Calculated properties

DFT (PBEsol) gives KUCuSe3 in Cmcm a lattice parameter along the a axis of 4.014 Å, a lattice parameter b of 14.50 Å, a c of 10.47 Å, a ρ of 6.295 g cm⁻³ and an avg. NN distance r_NN of 2.630 Å. Experiment gives it a = 4.112, b = 14.437, c = 10.675 Å (single crystal, 296 K, single-crystal X-ray diffraction, on the paper's own axes).
r2SCAN meta-GGA predicts that WTiO5 in No. 38 (ε_biax = -1% in the (010) plane) has a lattice parameter along the a axis of 3.724 Å, a lattice parameter b of 3.824 Å, a c of 12.59 Å, a ρ of 5.773 g cm⁻³, an avg. NN distance r_NN of 1.876 Å and a shortest bond length from Ti to its first coordination sphere of 1.863 Å.
r2SCAN meta-GGA gives Mo2TaB2 in No. 127 (ε_biax = +2.4% in the (001) plane) a lattice parameter along the a axis of 6.237 Å, a c of 3.128 Å, a ρ of 10.77 g cm⁻³, an avg. NN distance r_NN of 2.244 Å, a shortest bond length from Mo to its first coordination sphere of 2.394 Å and a first-shell Mo bond distance (max.) of 2.465 Å.
r2SCAN+D3(BJ) predicts that C2N2Te3 in No. 62 (ε_biax = +1.2% in the (100) plane) has a lattice parameter along the a axis of 10.12 Å, a lattice parameter b of 14.83 Å, a c of 4.839 Å, a ρ of 3.978 g cm⁻³, an avg. NN distance r_NN of 1.643 Å and a shortest bond length from Te to its first coordination sphere of 2.059 Å.
r2SCAN meta-GGA predicts that GaLaO3 in No. 74 has a lattice parameter along the a axis of 5.492 Å, a lattice parameter b of 7.768 Å, a c of 5.547 Å, a ρ of 7.203 g cm⁻³ and an avg. NN distance r_NN of 2.062 Å. In experiments on GaLaO3 (perovskite, Pnma), the density is 7.208 g/cm³ (from unit-cell volume).
r2SCAN meta-GGA gives Y2Si2O7 in P21/m a lattice parameter along the a axis of 5.042 Å, a lattice parameter b of 8.073 Å, a c of 7.343 Å, a ρ of 4.062 g cm⁻³, an avg. NN distance r_NN of 1.726 Å and a ∠(a, c) of the conventional cell of 108.9 deg. Experiment gives it a = 5.036, b = 8.065, c = 7.327 Å (single crystal, single-crystal X-ray diffraction, on the paper's own axes). Experiment gives Y2Si2O7 (phase not stated) a density of 4.06 g/cm³.
r2SCAN meta-GGA gives GeSi13 in No. 8 a lattice parameter along the a axis of 16.80 Å, a lattice parameter b of 3.858 Å, a c of 9.444 Å, a ρ of 2.560 g cm⁻³, an avg. NN distance r_NN of 2.356 Å and a ∠(a, c) of the conventional cell of 112.0 deg.
DFT (PBEsol) gives Fe5Co in No. 38 (+2.4% axial strain in the [100] direction) (remark: doubtful) a lattice parameter along the a axis of 3.958 Å, a lattice parameter b of 2.411 Å, a c of 12.66 Å, a ρ of 9.294 g cm⁻³, an avg. NN distance r_NN of 2.411 Å and a shortest bond length from Co to its first coordination sphere of 2.411 Å.